[r²SCAN] cubic rhenium(VI) oxide in Pm-3m, under uniaxial strain of +1.5% in the [111] direction: phonon resistivity ρ_ph perpendicular to c at T = 300 K = 6.218 μΩ cm, c-axis electron-phonon resistivity at 300 K = 5.927 μΩ cm, dimensionless electron–phonon coupling λ_el-ph = 0.235, electron mean free path at 300 K = 22.39 nm [experimental value: unstrained ReO3 (Pm-3m): resistivity = 9.2 μΩ cm (295 K), resistivity = 10 μΩ cm (300 K)]
[PBEsol] LuTaN2O in Ima2: density ρ = 11.10 g/cm³, mean nearest-neighbour distance = 2.061 Å, unit-cell edge length a = 7.753 Å, lattice constant b = 5.502 Å, unit-cell edge length c = 5.613 Å, ⟨d_NN⟩ (Lu site, 5-fold coordination) = 2.287 Å